ordered PbZr0.6Ti0.4O3 (Cm) by r2SCANh, of the electrons alone, at long wavelengths → refractive index anisotropy (Δn) 0.096, n 2.355 [experimental value: PbZr0.6Ti0.4O3 (alloy, R3m): refractive index = 2.45 (film, at 800 nm, ellipsometry)]